K2Sn2Si2O7 (P-3m1) was studied in r2SCAN meta-GGA, where its magnetic moment per atom equals 0.00 μ_B/atom.
Within optB88-vdW, TlNbTe2 (#187) is found to have a magnetic moment per atom of 0.00 μ_B/atom.
K2NaGaP2 (Ibam) was studied in HSE06 hybrid DFT, where its calculated band gap equals 2.23 eV.
Within r2SCAN+rVV10, RbNaZnTe2 (C2/m) is found to have a ρ_calc of 3.90 g/cm3, a ΔE vs. competing phases of 62 meV atom⁻¹ and a cohesion energy of 2.63 eV atom⁻¹.
Within HSE06 hybrid DFT, LaOBr (#129) is found to have a calculated smallest direct band-gap energy E_g,dir of 5.16 eV. Experiment gives it a band gap of 5.35 eV (powder, diffuse reflectance).
Within r2SCAN meta-GGA, SbCl3 (#176) is found to have a magnetic moment per atom of 0.00 μ_B/atom.
Within isotropic Eliashberg theory in r2SCAN, Li2ZrHgCd2 (#123) is found to have a T_c obtained from the isotropic Eliashberg equations with the r²SCAN functional of 0.7 K.
Sr3Si2N2 (#11) was studied in r2SCAN meta-GGA, where its majority-minus-minority spin polarisation of the current equals 0.0 %, its lowest plasma frequency ω_p along any direction equals 0.44 eV, its maximum plasma frequency over all directions equals 3.74 eV, its bulk resistivity times mean free path, ρ_0λ equals 49.6 10⁻¹⁶ Ω m², its best-axis ρλ product equals 17.5 10⁻¹⁶ Ω m² and its v_F equals 4.98 10⁵ m/s.
Within r2SCAN meta-GGA, CeNi4Si (Cmmm) is found to have a volume of 13.5 Å3/atom.
Within r2SCAN, of the electrons alone, at long wavelengths, Sr3Ta2O8 (#6) is found to have a n of 1.924 and a Δn of 0.133.
Within r2SCAN+rVV10, InTe (#12) is found to have a ρ_calc of 6.25 g/cm3 and a cohesion energy of 2.98 eV atom⁻¹. When InTe (I4/mcm) is measured, the density is 6.29 g/cm³ (298 K).
Within HSE06 hybrid DFT, NaGeNS (Pmn21) is found to have a calculated smallest direct band-gap energy E_g,dir of 1.69 eV.